DFT results

formula & space group & functional & remark & ω_max(Γ) [cm⁻¹] & measured \\
\hline
zirconium(IV) sulfide (ZrS2) & Pbca & DFT-PBEsol & without LO-TO splitting & 397 & ZrS2 (P-3m1): highest zone-centre phonon 335 cm⁻¹ (Raman at room temperature) \\